We ran HSE12s on the (101) surface of Sr3Co2O4Cl2 (space group I4/mmm) (7.6 Å film) (remark: doubtful: the run may have ended in a false, metastable or unconverged electronic or spin state) and found that its maximum site-projected spin moment is 2.629 Bohr magnetons.

When perovskite YVO3 (space group Pnma) is calculated with HSE, the maximum site-projected spin moment is 1.616 Bohr magnetons. In experiments on it, the ordered moment is 1.6 μB (distorted perovskite, below 71 K, for V, neutron scattering).

We ran TM on ScZnCrO4 (space group Imma) and found that its maximum site-projected spin moment is 2.722 Bohr magnetons.

When the point defect V_Nb⁰ in a sheet of InNbO3 (30 atoms/cell) is calculated with HSE (remark: doubtful: differences from other cells or methods may come from unequal k-meshes, smearings or other settings), the maximum site-projected spin moment is 0.169 Bohr magnetons.

When monoclinic samarium niobate is calculated with PBEsol+SOC, the maximum site-projected spin moment is 4.908 Bohr magnetons and the highest atom-resolved orbital moment mL in absolute value is 2.086 Bohr magnetons.

We ran r²SCAN+D3(BJ)-ATM on the point defect V_Rh⁰ in ScRhZn4 (space group F-43m) (24 atoms/cell) and found that its maximum site-projected spin moment is 0.091 Bohr magnetons.

When Hf3VS4Se4 (space group Pm) is calculated with HSE06+D3(BJ), the maximum site-projected spin moment is 1.192 Bohr magnetons.

When the (001) surface of NaCrF6 (space group Fm-3m) (8.1 Å film) is calculated with r²SCAN, the maximum site-projected spin moment is 0.878 Bohr magnetons.

When Ag2Cr3TaS8 (space group P2/m) is calculated with r²SCAN+rVV10 (remark: not the ground state), the maximum site-projected spin moment is 2.872 Bohr magnetons.

When a (010)-oriented surface of cerium niobate (CeNbO4) (space group C2/c) (film 5.6 angstroms in thickness) is calculated with HSE, the maximum site-projected spin moment is 0.920 Bohr magnetons.

When a (100)-oriented surface of FeBi2F8 (space group C2/m) (film 9.3 angstroms in thickness) is calculated with r²SCAN, the maximum site-projected spin moment is 3.379 Bohr magnetons.

We ran r²SCAN+D3(BJ)-ATM on Zn17AgSe18 (space group R3m) (remark: doubtful) and found that its maximum site-projected spin moment is 0.038 Bohr magnetons.